Simulation summary

[r2SCAN+D3(BJ)-ATM+SOC] rhombohedral ScHf4N5 in #166: DOS near EF (about ±0.4 eV) = 0.258 states/eV per atom
[LDA] tetragonal Ru2Al3 in #139, ruthenium-site arsenic, 25% As-doped: DOS near EF (about ±0.4 eV) = 0.235 states/eV per atom
[r2SCAN] hexagonal PdAu3Cu2In3 in #189, neutral boron interstitial, 27-atom simulation cell: DOS near EF (about ±0.4 eV) = 0.271 states/eV per atom
[r2SCAN] rhombohedral Co3Cu4 in #166, copper-site nickel (next to 6 Co and 6 Cu), 6.25% Ni-doped: DOS near EF (about ±0.4 eV) = 0.621 states/eV per atom, spin polarisation of the electronic states near the Fermi level = -52.22 %, net magnetic moment of the simulation cell (spin only) = 21.84 μ_B, highest spin magnetic moment among all atomic sites = 1.921 μ_B
[r2SCAN+SOC] C14 Laves phase CaCd2, calcium-site tungsten, 1 out of 12: DOS near EF (about ±0.4 eV) = 0.498 states/eV per atom
[r2SCAN+rVV10] hexagonal SrHg3 in #194, strontium-site barium, 1 out of 6: DOS near EF (about ±0.4 eV) = 0.534 states/eV per atom
[LDA] monoclinic V2W3N5 in #8, tungsten-site chromium (site 2 of 3), 1 out of 9: DOS near EF (about ±0.4 eV) = 0.491 states/eV per atom, spin polarisation of the electronic states near the Fermi level = 3.96 %, net magnetic moment of the simulation cell (spin only) = 1.96 μ_B, highest spin magnetic moment among all atomic sites = 1.712 μ_B
[rVV10] cubic Pt3In7 in #229: DOS near EF (about ±0.4 eV) = 0.251 states/eV per atom
[PBEsol] tetragonal Pt9ZnSn2 in #123: DOS near EF (about ±0.4 eV) = 0.535 states/eV per atom
[PBEsol] cubic Ni3In in #221: DOS near EF (about ±0.4 eV) = 1.145 states/eV per atom, spin polarisation of the electronic states near the Fermi level = -27.39 %, highest spin magnetic moment among all atomic sites = 0.243 μ_B
[r2SCAN] rhombohedral PtTe in #166, platinum-site sodium, 1 out of 14: DOS near EF (about ±0.4 eV) = 0.469 states/eV per atom
[r2SCAN] SrLaIr in P3m1: DOS near EF (about ±0.4 eV) = 0.509 states/eV per atom
[PBEsol] cubic LaYGaAl in #216, neutral lanthanum on the yttrium site, 32-atom simulation cell: DOS near EF (about ±0.4 eV) = 0.536 states/eV per atom
[r2SCAN+SOC] orthorhombic Y2ScNiCu2Al3 in #38: DOS near EF (about ±0.4 eV) = 0.681 states/eV per atom
[PBEsol] Sr3Si5 in P31m, Sn substituting for Si (8-fold site), 1 in 15: DOS near EF (about ±0.4 eV) = 0.333 states/eV per atom
[PBEsol] cubic Ta3Pt in #223, platinum-site palladium, 1 out of 8: DOS near EF (about ±0.4 eV) = 0.994 states/eV per atom
[PBEsol] tetragonal GdB4 in #127: DOS near EF (about ±0.4 eV) = 0.174 states/eV per atom, spin polarisation of the electronic states near the Fermi level = -31.60 %, highest spin magnetic moment among all atomic sites = 6.888 μ_B [experiment: ordered moment = 7.14 μB (for Gd, give or take 0.17, at 2.2 K, by spherical neutron polarimetry, on a single crystal)]
[PBEsol] orthorhombic NiCu3O6 in #65, oxygen-site nitrogen (4-fold site), 1 out of 18: DOS near EF (about ±0.4 eV) = 0.622 states/eV per atom, net magnetic moment of the simulation cell (spin only) = 0.000 μ_B, highest spin magnetic moment among all atomic sites = 0.000 μ_B
[PBEsol] trigonal B3N2As in #156, arsenic-site germanium (site 2 of 2), 1 out of 8: DOS near EF (about ±0.4 eV) = 0.107 states/eV per atom
[r2SCAN+rVV10] Hf3Te2 in I4/mmm, In substituting for Hf (10-fold site), 1 in 15: DOS near EF (about ±0.4 eV) = 0.480 states/eV per atom
[r2SCAN+D3(BJ)] tetragonal Ca2Cu3ZnGe4 in #115, neutral calcium on the copper site (4-fold site), 30-atom simulation cell: DOS near EF (about ±0.4 eV) = 0.300 states/eV per atom
[LDA] Ca2MgAu4Ga3 in P-4m2, neutral Au-on-Ga antisite (4-fold site), 30-atom cell: DOS near EF (about ±0.4 eV) = 0.429 states/eV per atom
[LDA] trigonal Zr2N in #164: DOS near EF (about ±0.4 eV) = 0.819 states/eV per atom
[TM] MgIrZn2 in Fmmm: DOS near EF (about ±0.4 eV) = 0.344 states/eV per atom
[optB86b-vdW] tetragonal TiAl2 in #141: DOS near EF (about ±0.4 eV) = 0.460 states/eV per atom
[PBEsol] orthorhombic CoCuIn in #63, cobalt-site iron, 1 out of 8: DOS near EF (about ±0.4 eV) = 0.792 states/eV per atom, spin polarisation of the electronic states near the Fermi level = -2.08 %, net magnetic moment of the simulation cell (spin only) = 0.916 μ_B, highest spin magnetic moment among all atomic sites = 2.472 μ_B
[HSE06] fluorite-type PtSn2 in #225, platinum-site germanium, 1 out of 8 (remark: doubtful): DOS near EF (about ±0.4 eV) = 0.376 states/eV per atom
[HISS] hexagonal Ti4InSnC2 in #187, neutral vacant tin site, 32-atom simulation cell: DOS near EF (about ±0.4 eV) = 0.354 states/eV per atom
[PBEsol] AlB2-type TiB2 in #191, boron-site phosphorus, 1 out of 16: DOS near EF (about ±0.4 eV) = 0.226 states/eV per atom
[GAM] tetragonal La2NiAu3Ge4 in #115, neutral vacant germanium site (site 1 of 3), 30-atom simulation cell: DOS near EF (about ±0.4 eV) = 0.588 states/eV per atom
[HSE06] tetragonal IrPdCo2Si2 in #99: DOS near EF (about ±0.4 eV) = 0.256 states/eV per atom, spin polarisation of the electronic states near the Fermi level = -37.54 %, highest spin magnetic moment among all atomic sites = 1.689 μ_B
[PBEsol] hollandite KCr4O8, neutral vacant chromium site, 26-atom simulation cell: DOS near EF (about ±0.4 eV) = 0.340 states/eV per atom, spin polarisation of the electronic states near the Fermi level = 95.78 %, net magnetic moment of the simulation cell (spin only) = 12 μ_B, highest spin magnetic moment among all atomic sites = 1.737 μ_B